Calculated properties

Sn4Ge3Si3 [R3m] was studied in GFN1-xTB (tight binding), where its atomic volume equals 26.9 Å3/atom.

Within PET-OMat-S (machine-learned potential), Cd3BeSe2Te2 [Cmm2] is found to have a bulk modulus B0 of 44 GPa.

CoNi2Cu3Sn6 [R-3] was studied in SOGGA, where its E_form equals -0.19 eV/atom.

Within DFT (PBEsol), VNb5N6 [P-62m] is found to have an atomic volume of 10.1 Å3/atom.

kesterite SnCu2BeSe4 was studied in r2SCAN+SOC, where its atomic volume equals 21.5 Å3/atom.

SnGe [Pmma] (at 2 GPa) was studied in SOGGA, where its electronic DOS in a window of about ±0.2 eV centered on the Fermi energy equals 0.082 states/eV per atom.

Within r2SCAN meta-GGA, Cu6AgIr [P4/mmm] is found to have an electronic DOS in a window of about ±0.2 eV centered on the Fermi energy of 0.456 states/eV per atom.

infinite-layer NiLaO2 (under biaxial strain of -1.6% in the (001) plane) was studied in HSE06 hybrid DFT (remark: doubtful), where its net magnetic moment μ equals 0.23 μB per atom.

Pb5ZnSe6 [C2/m] was studied in DFT (PBEsol), where its bulk modulus B0 equals 52 GPa.

TaTi3O7 [C2221] was studied in r2SCAN meta-GGA, where its electronic DOS in a window of about ±0.4 eV centered on the Fermi energy equals 0.442 states/eV per atom, its spin polarization ratio near the Fermi energy equals 80.85 % and its maximum spin magnetic moment on a single atom equals 0.703 μ_B.

Within MS1, Zn5STe4 [I-4m2] is found to have an E_form of -0.48 eV/atom.

CuTaTi [P4/nmm] was studied in vdW-DF-cx, where its atomic volume equals 15.3 Å3/atom.

MgZnHg2S4 [Cm] was studied in HSE06 hybrid DFT, where its E_form equals -0.74 eV/atom.

AgCuIn [I4mm] was studied in HSE06 hybrid DFT, where its atomic volume equals 17.2 Å3/atom.

Pb3La [R-3m] was studied in SevenNet-l3i5 (machine-learned potential), where its atomic volume equals 30.7 Å3/atom. In the lab, Pb3La (Pm-3m) shows a volume of 29.52 Å³/atom (diffraction).

BaHOI [P63mc] was studied in DFT (PBEsol), where its bulk modulus B0 equals 28 GPa.

Within r2SCAN meta-GGA, NbTaHf2Ge2 [Immm] is found to have an electronic DOS in a window of about ±0.2 eV centered on the Fermi energy of 0.402 states/eV per atom.

Within PET-MAD-S 1.6 (machine-learned potential), Al2In3PAs4 [R3m] is found to have an E_form of -0.45 eV/atom.

Cd2Si2PSb3 [C2] was studied in MACE-MPA-0 (machine-learned potential), where its E_form equals 0.00 eV/atom.

S [P3221] (+1.5% uniaxial strain along [0001]) was studied in HSE06+BSE, where its ground-state direct-exciton binding energy equals 0.791 eV, its spectral position of the lowest-energy bright exciton equals 2.898 eV and its n_BSE(589 nm) equals 2.661. In the lab, unstrained S (Fddd) shows a refractive index of 2.038 (native sulphur).

Within PET-OMat-S+D3(BJ) (machine-learned potential), Sn2HfGeO8 [Imm2] is found to have a bulk modulus B0 of 194 GPa.

Mg4IrPtAl2 [P-6m2] was studied in r2SCAN+SOC, where its electronic DOS in a window of about ±0.2 eV centered on the Fermi energy equals 0.420 states/eV per atom.

Within EAM (force field), Ti2Pd3 [C2/m] is found to have an atomic volume of 16.3 Å3/atom. Measurements on Ti2Pd3 (Cmcm) find a volume of 15.33 Å³/atom (diffraction).

Within r2SCAN+D4, AlInZn3S6 [R3] is found to have a calculated band-gap energy of 2.51 eV.

Within DFT (PBEsol), Sn3InLu2O6 [C2/m] (under biaxial strain of -3% in the (010) plane) is found to have a lowest optical phonon frequency at Γ (imaginary shown as negative) of 32.38 cm^-1.

Within HSE06+D3(BJ), SnP [R3m] (remark: doubtful) is found to have a calculated min. direct gap of 0.606 eV.

Within vdW-DF-cx, Ca4BaO5 [C2/m] is found to have an E_form of -3.11 eV/atom.

TiWCN [R3m] (pressure: 7.5 GPa) was studied in r2SCAN meta-GGA (remark: without LO-TO splitting), where its highest-frequency Γ mode without LO–TO splitting equals 722 cm^-1.

Sr4BaN2Te2 [C2/m] was studied in PBEsol+D3 (remark: doubtful: it relaxed to a cell whose proportions differ from the given one's by over 8%; without LO-TO splitting), where its highest-frequency Γ mode without LO–TO splitting equals 462 cm^-1.

Within PET-OMAD-S (machine-learned potential), AgRhSr2 [P4/mmm] is found to have an isotropic shear modulus μ (Hill approximation) of 19.74 GPa, an isotropic Young's modulus in the Voigt–Reuss–Hill (VRH) scheme of 51.40 GPa, a single-crystal elastic constant C11 of 62.17 GPa, a single-crystal elastic constant C12 of 36.12 GPa, a single-crystal elastic constant C13 of 30.94 GPa and a single-crystal elastic constant C33 of 68.90 GPa.

In2B2AsSb3 [Pmm2] was studied in DFT (PBEsol), where its E_form equals 0.37 eV/atom.

Within HSE06 hybrid DFT, ScAl2N3 [P3m1] (at 16 GPa) is found to have a calculated min. direct gap of 4.332 eV.